Ba3 In4 La1 [P4/mmm] by r²SCAN (remark: metallic, and in good metals electrons carry most of the heat) -> Pugh's ductility index (B/G) 1.69, longitudinal sound velocity 3.00 km s⁻¹, speed of sound (transverse waves) 1.73 km s⁻¹, average speed of sound 1.92 km s⁻¹, Debye temperature 171 K, minimum lattice contribution to the thermal conductivity 0.32 W/(m K)
Au1 Ga1 Pd4 [Cmmm] by r²SCAN -> V/N 15.2 Å³ per atom
Sr2MgWO6 [I4/m] by HSE -> calculated energy band gap 4.48 eV [experiment: band gap 3.6 eV (powder, diffuse reflectance)]
Co1 Ga10 Ni1 Sc2 [P4/mmm] by r²SCAN -> imaginary part of the dielectric constant due to interband transitions at 3 eV 21, imaginary part of the dielectric constant due to interband transitions at 5 eV 9.0
Au1 F6 Mn1 [C2/c] by r2SCAN+U shifted to the HSE06 gap -> refractive index extrapolated to infinite wavelength 1.96, high-frequency dielectric constant 3.84, 589 nm refractive index 2.19, static electronic birefringence 0.437, birefringence (λ = 589 nm) 0.824, photon energy at which the direct absorption coefficient reaches 1 μm⁻¹ 2.69 eV
Ca3Au4In2 [C2/m] by r²SCAN -> shear modulus G 17.3 GPa, elastic modulus (E) 47.4 GPa, Poisson's ratio ν 0.37, volumetric mass density 8.82 g/cm3, bulk modulus −V(∂P/∂V) 52.9 GPa, universal anisotropy index (5G_V/GR + KV/KR − 6) 2.1
Ga1 Ni4 Zr1 [F-43m] by r²SCAN -> wavelength of the reflectance dip 570 nm, reflectance at the dip 50 %
Au1 S2 Sc1 Se1 Sn1 [Cmcm] by r²SCAN -> electron occupation of the 5d subshell per gold atom 9.5, centroid of the occupied Au 5d PDOS (E_VBM = 0) -4.46 eV, electron occupation of the 3d subshell per scandium atom 1.6, electron occupation of the 5s subshell per tin atom 1.8, centroid of the occupied Sn 5s PDOS (E_VBM = 0) -6.34 eV, electron occupation of the 5p subshell per tin atom 1.8